First-principles data

- P2O5 (diphosphorus pentoxide) [Fdd2, no. 43]: hybrid DFT (HSE06) volume 13 Å³ per atom; vs expt.: volume = 12.45 Å³/atom (diffraction)
- intermetallic V2TcOs [Fm-3m, no. 225]: DFT (r2SCAN) volume 14 Å³ per atom
- Zn2Si2O3(PO4)2 [C2]: DFT (r2SCAN) volume 14 Å³ per atom
- ordered Ba0.5Sr0.5Hg2 [Immm, no. 71]: DFT (r2SCAN) volume 31 Å³ per atom
- lithium barium tin germanide (LiBaSnGe) [Cmcm, no. 63]: DFT (r2SCAN) volume 26 Å³ per atom
- ThGe [Fm-3m]: r2SCAN+rVV10 volume 28 Å³ per atom; vs expt.: volume = 27.63 Å³/atom (diffraction)
- CsCl-type InY: DFT (r2SCAN) volume 26 Å³ per atom; vs expt.: volume = 27.65 Å³/atom (diffraction)
- barium strontium germanide (Ba3Sr2Ge3) [I4cm, no. 108]: DFT (r2SCAN) volume 36 Å³ per atom
- NaGeSbO5 [C2/c, no. 15]: DFT (r2SCAN) volume 12 Å³ per atom; vs expt.: volume = 12.40 Å³/atom (diffraction)
- rhodium iridium phosphide (Rh4Ir3P4) [P-6m2, no. 187]: DFT (r2SCAN) volume 14 Å³ per atom
- AgSrO2 [P4/mmm]: r2SCAN+rVV10 volume 15 Å³ per atom
- cesium niobium technetium oxide (Cs2Nb3TcO12) [R3m, no. 160], nonmagnetic calculation: DFT (r2SCAN) volume 16 Å³ per atom
- RhCaSi2P [I4mm, no. 107]: DFT (r2SCAN) volume 17 Å³ per atom
- Ba2RhPdI [P-6m2]: r2SCAN+rVV10 volume 32 Å³ per atom
- ReK2NCl4 [P4mm, no. 99]: rev-vdW-DF2 volume 25 Å³ per atom
- AlB2-type zirconium diboride: DFT (PBEsol) volume 10 Å³ per atom; vs expt.: volume = 10.18 Å³/atom (diffraction)
- calcium platinum antimonide (Ca2Pt2Sb) [C2/c, no. 15]: DFT (r2SCAN) volume 22 Å³ per atom
- HoPdPb [P-62m]: DFT (r2SCAN) volume 22 Å³ per atom
- rubidium scandium tin oxide (RbScSn2O6) [C2/m, no. 12]: DFT (r2SCAN) volume 15 Å³ per atom
- Ga2In2Si3O10 [Fdd2, no. 43]: DFT (r2SCAN) volume 17 Å³ per atom
- calcium indium bromide (CaInBr3) [Cmcm, no. 63]: vdW-DF-cx volume 31 Å³ per atom
- YTl3O [P4/nmm]: r2SCAN+rVV10 volume 24 Å³ per atom
- Ba2Al2GeSi [P-6m2]: r2SCAN+rVV10 volume 28 Å³ per atom
- TlI3 (thallium(I) triiodide) [R-3m, no. 166]: r2SCAN+rVV10 volume 48 Å³ per atom
- BaNH (barium imide) [R3m, no. 160]: DFT (r2SCAN) volume 17 Å³ per atom
- sodium titanium oxide (Na2TiO3) [C2/c, no. 15]: r2SCAN+rVV10 volume 13 Å³ per atom
- Cu3P [Pm-3m]: DFT (r2SCAN) volume 20 Å³ per atom; vs expt.: Cu3P (P63cm): volume = 12.48 Å³/atom (diffraction)
- intermetallic LaAl [Cmcm, no. 63]: DFT (r2SCAN) volume 27 Å³ per atom
- TlPbSCl [Cmcm]: r2SCAN+rVV10 volume 28 Å³ per atom
- barium copper zinc antimonide (Ba3CuZnSb3) [R3, no. 146]: DFT (r2SCAN) volume 34 Å³ per atom
- RhVO4 (rhodium vanadate) [I41md, no. 109]: r2SCAN+rVV10 volume 10 Å³ per atom
- ordered PdHg0.5Cd0.5 [I4/mmm, no. 139]: DFT (r2SCAN) volume 17 Å³ per atom